Computed values

* ordered Ga₇.₅Al₄.₅Se₆S₅P (Cm), large pair separation: HSE06+D3(BJ) calculated largest energy gap near the Fermi level 0.765 eV, calculated energy gap between occupied and unoccupied states 0.000 eV
* Cl₂HLa (P6₃/mmc), neutral Li interstitial, 32 atoms per supercell: r²SCAN+D3(BJ)-ATM calculated largest energy gap near the Fermi level 4.795 eV, calculated energy gap between occupied and unoccupied states 0.000 eV
* BCuS₂ (I4̄2d): Hartree-Fock calculated largest energy gap near the Fermi level 9.456 eV, calculated energy gap between occupied and unoccupied states 9.456 eV [measured: optical gap = 3.61 eV (at an unstated temperature, by diffuse reflectance, on a powder)]
* Cd5HgS2Se4 (P3), Sb substituting for S (next to 3 Cd and 1 Hg), 8.33% Sb: HSE06 calculated largest energy gap near the Fermi level 0.979 eV, calculated energy gap between occupied and unoccupied states 0.000 eV
* KHgTlTe (F-43m), Bi substituting for Te, 1 in 8: HSE06 (remark: doubtful: the k-mesh, or the interpolation on it, may be too coarse) calculated largest energy gap near the Fermi level 0.794 eV
* NaO₆RuSr₂ (P2₁/c): HSE06 (remark: doubtful) calculated largest energy gap near the Fermi level 1.058 eV
* 8H-CSi (P6₃mc), Cd replacing Si (site 3 of 4), 3.12% Cd-doped: HSE06 calculated largest energy gap near the Fermi level 0.946 eV, calculated energy gap between occupied and unoccupied states 0.000 eV [measured: undoped CSi (8H, P63mc): band gap = 2.86 eV (indirect, exciton gap)]
* AlN₇Sc₅Y (Cm), P replacing N (site 2 of 7), on 1 of 14 sublattice sites: HSE06 calculated largest energy gap near the Fermi level 1.097 eV, calculated energy gap between occupied and unoccupied states 1.097 eV
* LaCuOTe (P4/nmm): evGW@r²SCAN calculated largest energy gap near the Fermi level 2.917 eV, calculated energy gap between occupied and unoccupied states 2.917 eV [measured: band gap = 2.31 eV (293 K, optical absorption edge)]
* Ba₂LaO₆Ta (C2/m), Rb replacing Ba, 25% Rb-doped: HSE06 calculated largest energy gap near the Fermi level 3.857 eV, calculated energy gap between occupied and unoccupied states 1.178 eV, total magnetization of the cell 1 Bohr magnetons, maximum spin magnetic moment on a single atom 0.704 Bohr magnetons
* KNaWO2F4 (P4/nmm): OFR2 calculated largest energy gap near the Fermi level 2.383 eV, calculated energy gap between occupied and unoccupied states 2.383 eV
* Ga4Al2P3As3 (P-4m2), In substituting for Ga (site 1 of 2), 1 in 16: PBEsol0+SOC calculated largest energy gap near the Fermi level 2.326 eV, calculated energy gap between occupied and unoccupied states 2.326 eV